{"compound": "trigonal Ga1 In3 S1 Se3", "space_group": "P3m1, No. 156", "system": "neutral Se vacancy (site 1 of 3), simulation box of 32 atoms", "method": "PBE0", "theoretical widest gap near the Fermi level [eV]": 1.603, "theoretical gap between filled and empty levels [eV]": 1.603}
{"compound": "CuPt-ordered Ga2PAs(11-20) surface", "system": "thickness t = 3.9 Å", "method": "DFT-LDA", "electron affinity [eV]": 3.96}
{"compound": "trigonal C2 Si1 W1", "space_group": "P3m1, No. 156", "system": "neutral C vacancy (next to 4 W), simulation box of 32 atoms", "method": "vdW-DF-C09", "density of states within about 0.4 eV of the Fermi level [states/eV per atom]": 0.299}
{"compound": "MgCdZnO3", "space_group": "P3m1", "method": "GGA-PBE", "shear modulus (Hill average) [GPa]": 30.10, "Young's modulus (Hill average) [GPa]": 82.59, "elastic constant C11 [GPa]": 154.8, "elastic constant C12 [GPa]": 78.20, "elastic constant C13 [GPa]": 75.58}
{"compound": "trigonal Al1 Ga2 P3", "space_group": "P3m1, No. 156", "system": "neutral F interstitial defect, simulation box of 24 atoms", "method": "HSE06+D3(BJ)", "remark": "doubtful", "net spin moment of the cell [μB]": 0.000, "largest spin moment on one atom [μB]": 0.000}
{"compound": "trigonal Hf1 Se6 V1 Zr1", "space_group": "P3m1, No. 156", "system": "2D sheet, 2-layer-thick film", "method": "PBE+D3(BJ)", "cleavage energy [J/m²]": 0.42}
{"compound": "lacunar spinel GaTa4Se8(001) surface", "system": "thickness t = 10.3 Å", "method": "GGA-PBEsol", "mean distance to the nearest neighbour [Å]": 2.481, "distance between the film's outermost nuclei [Å]": 8.154, "shortest distance between two atoms [Å]": 2.437}
{"compound": "orthorhombic Nb1 S8 V1 W2", "space_group": "Pmm2, No. 25", "system": "neutral S vacancy (site 3 of 4), simulation box of 24 atoms", "method": "GGA-PBE", "remark": "doubtful", "net spin moment of the cell [μB]": 2.5}
{"compound": "orthorhombic C2 N3 Nb6 Si1", "space_group": "Amm2, No. 38", "method": "r²SCAN", "mean distance from Si to its 6 nearest neighbours [Å]": 2.469}
{"compound": "rhombohedral Ca3 La3 Pb2", "space_group": "R-3m, No. 166", "system": "neutral Ca antisite on the La site, 32-atom supercell, elemental reference states", "method": "r²SCAN", "formation energy [eV]": 0.18}
{"compound": "rhombohedral S3 Se2 Zn5", "space_group": "R3m, No. 160", "method": "r2SCAN+D3(BJ)-ATM", "remark": "doubtful: it includes the strain energy of another functional's geometry", "formation energy [eV per atom]": -0.94}
{"compound": "NaLiLa2Ti4O12", "space_group": "I4/mmm", "method": "GGA-PBEsol", "remark": "doubtful", "hole mass (harmonic mean over directions) [m_e]": 1.204}
{"compound": "Nb2Ti2CN3", "space_group": "Cmmm", "method": "GGA-PBEsol", "lattice constant a [Å]": 6.103, "lattice constant b [Å]": 8.657, "lattice constant c [Å]": 3.057}
{"compound": "monoclinic Ga1 S4 Sb3 Te2", "space_group": "Cm, No. 8", "method": "r2SCAN+D3(BJ)", "mean distance from S to its 3 nearest neighbours [Å]": 2.652}
{"compound": "Au3InGa2Sb2", "space_group": "Pmm2", "method": "GGA-PBEsol", "remark": "doubtful: it includes the strain energy of another functional's geometry", "energy of mixing from Au3In3Sb2 and Au3Ga3Sb2 in the Pmm2 structure [meV/atom]": 5.868}
{"compound": "monoclinic Al5 Ga1 P6", "space_group": "Pm, No. 6", "system": "neutral P vacancy (site 6 of 6), 24-atom supercell, elemental reference states", "method": "PET-MAD-S 1.6 (machine-learned potential)", "formation energy [eV]": 4.29}
{"compound": "tetragonal Ba2 Hf1 O6 Zr1", "space_group": "P4/mmm, No. 123", "system": "F dopant on an O site (next to 1 Hf and 1 Zr), 8.33% F-doped", "method": "GGA-PBEsol", "remark": "doubtful", "net spin moment of the cell [μB]": 0.288, "largest spin moment on one atom [μB]": 0.032}
{"compound": "Pt", "space_group": "Fm-3m", "system": "(001) surface, 4.0 Å film", "method": "GGA-PBEsol", "work function [eV]": 5.85, "experiment": "Pt (Fm-3m): work function = 5.7 eV"}
{"compound": "CuGaS2", "space_group": "P3m1", "method": "MACE-MPA-0 (machine-learned potential)", "elastic constant C44 [GPa]": 19.35}
{"compound": "rhombohedral Al1 Mg4 Sb1", "space_group": "R-3m, No. 166", "system": "neutral Sb vacancy, simulation box of 24 atoms", "method": "GGA-PBEsol", "remark": "doubtful", "density of states within about 0.4 eV of the Fermi level [states/eV per atom]": 0.332}
{"compound": "wurtzite CuCl", "space_group": "P63mc", "system": "(11-20) surface, 3.7 Å film", "method": "GGA-PBEsol", "mean distance to the nearest neighbour [Å]": 2.201, "distance between the film's outermost nuclei [Å]": 2.166, "shortest distance between two atoms [Å]": 2.201}
{"compound": "L10 FeNi", "space_group": "P4/mmm, No. 123", "method": "vdW-DF-cx", "density of states within about 0.4 eV of the Fermi level [states/eV per atom]": 0.797, "spin polarisation near the Fermi level [%]": -27.84, "largest spin moment on one atom [μB]": 2.567, "experiment": "FeNi (alloy, Fm-3m): ordered moment = 2.6 μB (for Fe, neutron diffuse scattering)"}
{"compound": "trigonal S2 V1", "space_group": "P-3m1, No. 164", "method": "GGA-PBE", "density of states within about 0.2 eV of the Fermi level [states/eV per atom]": 0.698, "mean Fermi velocity [10⁵ m/s]": 3.322}
{"compound": "cubic SrTiO3", "space_group": "Pm-3m, No. 221", "system": "neutral Ti antisite on the Sr site, 40-atom supercell, elemental reference states", "method": "PET-OMat-S (machine-learned potential)", "formation energy [eV]": 4.73}
{"compound": "Ba2LaTaO6", "space_group": "C2/m", "method": "GGA-PBE", "theoretical widest gap near the Fermi level [eV]": 3.621, "theoretical gap between filled and empty levels [eV]": 3.621}
{"compound": "monoclinic Ga6 Se5 Te1", "space_group": "Cm, No. 8", "method": "PBE+D3(BJ)", "lattice constant a [Å]": 16.18, "lattice constant b [Å]": 3.839, "lattice constant c [Å]": 11.96}
{"compound": "trigonal Ga1 In3 S4", "space_group": "P3m1, No. 156", "system": "Pb dopant on an In site (site 3 of 3), 1 out of 12", "method": "PBE+D3(BJ)", "lattice constant a [Å]": 3.820, "lattice constant c [Å]": 16.09, "mean distance from the doped site to its 4 nearest neighbours [Å]": 2.762, "change in volume per atom [%]": 1.410}
{"compound": "tetragonal Ag1 Ti2", "space_group": "I4/mmm, No. 139", "method": "DFT-LDA", "volume [Å³ per atom]": 16.0}
{"compound": "trigonal Bi2 O6 Sr1(11-20) surface", "space_group": "P-31m, No. 162", "system": "thickness t = 8.4 Å", "method": "DFT-LDA", "ionization energy [eV]": 6.94}
{"compound": "monoclinic Mo2 Ta1 W5", "space_group": "Pm, No. 6", "method": "r²SCAN", "density of states within about 0.4 eV of the Fermi level [states/eV per atom]": 0.414}
{"compound": "trigonal Al1 Bi1 Sb2 Te5", "space_group": "P3m1, No. 156", "system": "neutral Te vacancy (site 3 of 5), 36-atom supercell, elemental reference states", "method": "SevenNet-l3i5 (machine-learned potential)", "remark": "doubtful: it includes the strain energy of another functional's geometry", "formation energy [eV]": 1.08}
{"compound": "willemite-II Si3N4", "space_group": "I-43d, No. 220", "system": "neutral Si vacancy, simulation box of 28 atoms", "method": "HSE06+D3(BJ)", "theoretical widest gap near the Fermi level [eV]": 3.104, "theoretical gap between filled and empty levels [eV]": 1.446, "net spin moment of the cell [μB]": 4, "largest spin moment on one atom [μB]": 0.524, "experiment": "undoped Si3N4 (amorphous): band gap = 5.0 eV (stoichiometric)"}